Simulation summary

NbMoTi2O8 (C222) by PBEsol => average volume per atom 12.0 Å3/atom
CdHgAsBr (Pmma), sheet, 1 layer by HISS+SOC => calculated direct band gap 2.672 eV
TiAgAl2 (100) surface (I-4m2), 7.8 Å thin film by HSE06 => calculated energy band gap 0.00 eV
SnPtO4 (100) surface (Cmmm), 16.3 Å thin film by HSEsol => calculated direct band gap 1.078 eV
Ta3Si5C8 (Pm), aluminum dopant on a silicon site (AlSi) (site 4 of 5), 1 of 10 replaced by r2SCAN+SOC (remark: doubtful: it includes the strain energy of another functional's geometry) => substitution energy -0.88 eV
Ni9AgAu2C3 (P-3m1) by r2SCAN => magnetic moment per atom 0.19 μB/atom
ZrTaSnTe6 (P1) by HSE06 => near-Fermi-level density of states (DOS, window half-width ≈ 0.4 eV) 0.326 states/eV per atom
HgZn3S4 (R3m), neutral S vacancy (site 4 of 8), 48-atom cell, from the pure elements by r2SCAN => ΔE_f 4.16 eV
MnPdNiGa (I-4m2) by LDA => near-Fermi-level density of states (DOS, window half-width ≈ 0.2 eV) 0.535 states/eV per atom, mean Fermi speed 3.779 10⁵ m/s, spin polarization ratio near the Fermi energy -16.78 %, largest single-site spin moment (m_max) 3.372 Bohr magnetons
Ni3Ga2Al (110) surface (P4/mmm), 8.1 Å thin film by PBEsol => work function φ 4.78 eV
Au3SnBiSb (Cmcm) by r2SCAN (remark: doubtful: the cell and its end members may not have kept one structure) => ΔH_mix relative to Au3SnSb2 (I4/mmm) and Au3SnBi2 (I4/mmm) 5.523 meV per atom
SrAg2GeSi (100) surface (I4mm), 8.7 Å thin film by rev-vdW-DF2 => work function φ 3.97 eV
YCuF6 (R-3), Cd substituting for Cu, 1 in 4 by PET-OMat-S (machine-learned potential) => substitution energy -0.43 eV
tetragonal PtS, molybdenum dopant on a platinum site (MoPt), 1 of 16 replaced by PBEsol => substitution energy 2.17 eV
Ga2AlP3 (010) surface (Cc), 11.6 Å thin film by r2SCAN => valence band maximum below the vacuum level 5.67 eV
hcp Co (P63/mmc) by PBEsol+DMFT => max. long-lived d moment (PM state) 0.638 Bohr magnetons, largest unscreened (instantaneous) d-shell local moment 1.583 Bohr magnetons
Co2GaAl (110) surface (Fm-3m), 10.0 Å thin film by LDA (remark: doubtful: it includes the strain energy of another functional's geometry) => surface formation energy 2.22 J/m²
AgCu3 (100) surface (P4/nmm), 4.1 Å thin film by PBEsol (remark: doubtful) => work function φ 4.35 eV
Zr3Ti2Ag (P4/mmm) by WC (remark: doubtful: it includes the strain energy of another functional's geometry) => enthalpy of formation -0.03 eV atom⁻¹
RbHgBr3 (110) surface (C2/m), 8.3 Å thin film by HSE06 => calculated energy band gap 3.78 eV
PbSnS2 (R-3m), indium dopant on a tin site (InSn), 1 of 7 replaced by PBEsol => substitution energy 0.31 eV
MnGa2S3Te (P1), neutral sulfur monovacancy (VS) (site 2 of 3), 35-atom host supercell, chemical potentials taken from the elemental phases by PBEsol => ΔE_f 2.63 eV
NpNi2Ge2 (I4/mmm) by PBEsol+SOC (remark: not the ground state; doubtful) => near-Fermi-level density of states (DOS, window half-width ≈ 0.2 eV) 2.372 states/eV per atom, largest single-site spin moment (m_max) 0.081 Bohr magnetons, maximum absolute local orbital moment 0.135 Bohr magnetons
theta-TaN by optB86b-vdW => average volume per atom 10.8 Å3/atom [expt.: volume 10.78 Å³/atom (diffraction)]